DFT results

With HISS+SOC, we obtain for orthorhombic W3Ta2Mo (No. 35) an atomic volume of 16 Å3/atom. With PET-OMAD-S (machine-learned potential), we obtain for monoclinic Pt5Mo (No. 10) an atomic volume of 15 Å3/atom. With optB88-vdW, we obtain for tetragonal AlW2 (No. 140) a minimum optical phonon frequency ω_min at the Γ point (imaginary modes negative) of 89.24 1/cm. With GGA-PBEsol, we obtain for CaCoOS (Cmc21) (+4.5% shear strain between [010] and [100]) a highest phonon frequency at q = 0 for the cell used in the calculation of 603.0 1/cm, a largest local magnetic moment (spin contribution) of 1.812 Bohr magnetons, an energy difference ΔE with respect to the unstrained lattice of 3.638 meV per atom and a shearing stress of 1.659 GPa. Experimentally, unstrained CaCoOS (P63mc) has an ordered moment of 2.72 μB (for Co, 8 K, neutron powder diffraction). With GGA-PBEsol, we obtain for BaCa2Zn (P4/mmm) an atomic volume of 35 Å3/atom. Calculations on orthorhombic CaO3 (No. 41) (+1% equibiaxial strain in (001)) with PBE0 yield a computed minimum direct energy gap of 5.353 eV. Calculations on orthorhombic GeGa2O4 (No. 40) (-1% equibiaxial strain in (010)) with r²SCAN yield a minimum optical phonon frequency ω_min at the Γ point (imaginary modes negative) of 32.01 1/cm, an average high-frequency dielectric constant of 3.565 and a directionally averaged long-wavelength refractive index of 1.888. With MACE-MPA-0 (machine-learned potential), we obtain for monoclinic Mn3HgSTe3 (No. 5) a bulk modulus K of 38 GPa.